First-principles data

[r²SCAN+rVV10] antiperovskite Ca3NGe: average volume per atom = 21.9 A^3/atom; vs observed: volume 21.53 Å³/atom (diffraction)
[SevenNet-l3i5 (machine-learned potential)] tetragonal Al6WMo (P4/mmm, tetragonal) (remark: doubtful: the cell is unstable against strain in DFT): elastic constant C11 = 179.2 GPa, elastic constant C12 = 179.0 GPa, elastic constant C13 = 107.4 GPa, elastic constant C33 = 188.0 GPa, elastic constant C44 = 59.22 GPa